Compound, Space group, Case, observed, Theory, Remark, Result
B20 RuGe, -, at 600 K, -, DFT (r2SCAN), -, cubic forces at classical thermal displacements percent of harmonic 20; four phonon percent of heat carrying phonons scattering 9; tunnelling percent of conductivity 5
orthorhombic LHO, #36, free holes, -, HSE06 with spin–orbit coupling, "The holes are so heavy that they may hop rather than move in bands, which the calculation assumes", Seebeck coefficient at 900 K (doping 1e+18 per cm³) 839 μV/K; Seebeck coefficient at 900 K (doping 1e+19 per cm³) 641 μV/K; Seebeck coefficient at 900 K (doping 1e+20 per cm³) 443 μV/K; Seebeck coefficient at 900 K (doping 1e+21 per cm³) 246 μV/K
beta-NaFeO2-type lithium indium disulfide, -, at 300 K, -, DFT (r2SCAN), -, cubic forces at classical thermal displacements percent of harmonic 22; four phonon percent of heat carrying phonons scattering 11; tunnelling percent of conductivity 2
orthorhombic Ba₄GaTaO₈, #65, -, -, DFT (r2SCAN), without LO-TO splitting, highest zone-center phonon frequency 761 cm⁻¹
perovskite KNiF3, Pm-3m, -, highest zone-centre phonon = 447.5 cm⁻¹ (infrared reflectivity fit), r2SCAN+U, without LO-TO splitting, highest zone-center phonon frequency 446 cm⁻¹
orthorhombic Sb₂TeS₅, #63, -, -, r2SCAN+rVV10, -, calculated least direct gap with spin-orbit coupling 0.53 eV
monoclinic K₂BiScTe₄, #10, -, -, r2SCAN+rVV10, -, mean phonon frequency (K) 111 cm-1; mean phonon frequency (Bi) 72 cm-1; mean phonon frequency (Sc) 166 cm-1; mean phonon frequency (Te) 92 cm-1
tetragonal ErBi₂O₄Cl, #123, free holes, -, r2SCAN with spin–orbit coupling, -, Seebeck coefficient at 900 K (doping 1e+18 per cm³) 761 μV/K; Seebeck coefficient at 900 K (doping 1e+19 per cm³) 563 μV/K; Seebeck coefficient at 900 K (doping 1e+20 per cm³) 367 μV/K; Seebeck coefficient at 900 K (doping 1e+21 per cm³) 187 μV/K
triclinic Fe₃F₈·2H₂O, #2, -, -, r2SCAN+U, -, highest phonon frequency 3676 cm-1; highest longitudinal phonon frequency at gamma 3676 cm-1; mean phonon frequency 621 cm-1; Debye temperature of the mean phonon frequency 1192 K; widest phonon gap 1897 cm-1; zero point energy 115.6 meV/atom
cubic Ba₄SiP₄, #218, at 600 K, -, r2SCAN+rVV10, -, median free path (heat carriers) 44 nm; median speed (heat carriers) 2.1 km/s; median lifetime (heat carriers) 20 ps
trigonal In₃SeF₇, #156, -, -, r2SCAN+rVV10 and r2SCAN, signs depend on the cell's orientation, piezoelectric stress coefficient (e15) 0.03 C/m²; piezoelectric stress coefficient (e22) -0.19 C/m²; piezoelectric stress coefficient (e31) -0.03 C/m²; piezoelectric stress coefficient (e33) -0.02 C/m²
Sr4RhTaO8, Cmmm, holes, -, HSE06 with spin–orbit coupling, -, Seebeck coefficient at 900 K (doping 1e+18 per cm³) 787 μV/K; Seebeck coefficient at 900 K (doping 1e+19 per cm³) 589 μV/K; Seebeck coefficient at 900 K (doping 1e+20 per cm³) 391 μV/K; Seebeck coefficient at 900 K (doping 1e+21 per cm³) 193 μV/K
trigonal cadmium hexacyanoosmate(II), #162, -, -, DFT (r2SCAN), -, mean phonon frequency (Cd) 108 cm-1; mean phonon frequency (Os) 166 cm-1; mean phonon frequency (C) 747 cm-1; mean phonon frequency (N) 554 cm-1
orthorhombic BaCaMgAs₂, #36, -, -, r2SCAN+rVV10 and r2SCAN, signs depend on the cell's orientation, piezoelectric stress coefficient (e15) 0.09 C/m²; piezoelectric stress coefficient (e24) 0.23 C/m²; piezoelectric stress coefficient (e31) -0.10 C/m²; piezoelectric stress coefficient (e32) 0.53 C/m²; piezoelectric stress coefficient (e33) -0.60 C/m²
rhombohedral tetraboron carbide, -, -, -, r2SCAN with spin–orbit coupling, -, undoped carriers of each sign (900 K) 9.9e+15 per cm³
monoclinic Zn₄(P₂S₆)₃, #12, -, -, r2SCAN+rVV10, -, mean on site force constant (Zn) 110 N/m; mean on site force constant (P) 375 N/m; mean on site force constant (S) 169 N/m